Simulation summary

When the (010) surface of In3Ga2Te5 (C2/m) (8.5 Å film) is calculated with LDA, the electron work function is 4.68 eV.

When Zr2TaNbSe4Te4 (C2/m) is calculated with rVV10, the electronic density of states near the Fermi level (within about 0.4 eV) is 0.446 states/eV per atom and the ΔE_mix vs. P-3m1 ZrTaSe2Te2 and P-3m1 ZrNbSe2Te2 is -0.781 meV atom⁻¹.

When Ga3Al2N2P3 (Cm) is calculated with PET-OMat-S (machine-learned potential), the E_form is -0.48 eV atom⁻¹.

When In on the Al site (5-fold site) in CaPt4Al6 (P-6m2) (1-in-18 replacement) is calculated with r²SCAN, the a is 7.280 Å, the cell parameter along the c axis is 4.059 Å, the average distance from the impurity site to the 5 nearest atoms is 2.703 Å and the change in cell volume per atom is 1.436 %.

We ran r2SCAN+rVV10 on Ba2FeWO6 double perovskite (Fm-3m) and found that its electronic density of states near the Fermi level (within about 0.4 eV) is 0.243 states/eV per atom, its spin polarisation in the vicinity of the Fermi level is -99.71 % and its largest local magnetic moment (spin contribution) is 3.760 Bohr magnetons. In the lab, Ba2FeWO6 (I4/m) shows an ordered moment of 3.49 μB (for Fe, 10 K, neutron powder diffraction).

We ran PBEsol+DMFT on Ta on the Nb site in Zr3NbC2N2 (R-3m) (1-in-4 replacement) and found that its maximum PM-phase persistent d-shell moment is 0.000 Bohr magnetons and its instantaneous d-shell moment (maximum over sites) is 1.655 Bohr magnetons.

When a neutral H vacancy defect in LaOH (R-3m) (periodic cell with 24 atoms) is calculated with MVS, the net spin magnetization integrated over the cell is 1 Bohr magnetons and the largest local magnetic moment (spin contribution) is 0.070 Bohr magnetons.

When vacancy-ordered double perovskite rubidium hexachlorozirconate (Fm-3m) is calculated with BEEF-vdW (remark: doubtful: it includes the strain energy of another functional's geometry), the E_form is -2.15 eV atom⁻¹.

When barite (barium sulphate) is calculated with r²SCAN, the E_form is -2.46 eV atom⁻¹. As measured, it has a formation enthalpy of -2.531 eV/atom (barite, 298 K).

We ran HISS on a sheet of PdF4 (Cmce) (2 layers) and found that its ionization energy is 11.77 eV.

We ran r²SCAN on a neutral Te vacancy (site 2 of 4) in MoVTe4 (P-3m1) (36-atom cell) and found that its net spin magnetization integrated over the cell is 8 Bohr magnetons and its largest local magnetic moment (spin contribution) is 1.989 Bohr magnetons.

When PtTa2Te5Se (Cm) is calculated with rVV10, the volume is 27.7 Å3/atom.

When CoNi2 (P-3m1) is calculated with PBEsol, the total magnetic moment per atom is 1.00 μB/atom.

We ran r²SCAN on a neutral native Ni interstitial in NiBi2O6 (Pnnm) (relative to the pure elements, supercell of 36 atoms) (remark: doubtful: the cells may be in different spin or electronic states, so their differences needn't come from the stated change) and found that its defect formation enthalpy ΔHf is -1.26 eV.

When a neutral W vacancy defect in WPt2Ni2 (C2/m) (periodic cell with 30 atoms) is calculated with PBEsol, the electronic density of states near the Fermi level (within about 0.4 eV) is 1.118 states/eV per atom.

We ran HISS on NiBiSe (001) (P2_13) (12.3 Å thick film) and found that its electron work function is 4.81 eV.